Crystal & Symmetry & Case & observed & Method & Remark & Result \\
\hline
rokühnite (H4FeO2Cl2) & - & - & b = 8.548, c = 3.637 Å (X-ray diffraction, on the paper's own axes) & DFT-PBE & - & lattice constant b 8.474 Å; lattice constant c 3.574 Å \\
TiSnS3Se & P3m1, No. 156 & - & - & PBE+D3(BJ) & - & lattice constant a 3.555 Å; lattice constant c 11.66 Å \\
AuCuSb & Pmm2 & (010) surface, 10.5 Å film & - & r²SCAN+SOC & doubtful: it includes the strain energy of another functional's geometry & surface energy 0.60 J/m2 \\
LiScS2(11-20) surface & R-3m, No. 166 & d_slab = 3.7 Å & - & PET-OMat-S+D3(BJ) (machine-learned potential) & - & surface energy 0.94 J/m2 \\